First-principles data

formula, space group, measured, functional, result
Ruddlesden-Popper Sr2TiO4, I4/mmm, "optical gap 3.46 eV (from a Tauc plot for an indirect gap, at an unstated temperature, by diffuse reflectance, on a powder)", DFT-PBE, calculated band gap 2.0 eV
MgZr₂O₅, "Cmcm, #63", -, SevenNet-0+D3(BJ) (machine-learned potential), lowest optical phonon at the zone centre (negative if imaginary) 81.99 cm⁻¹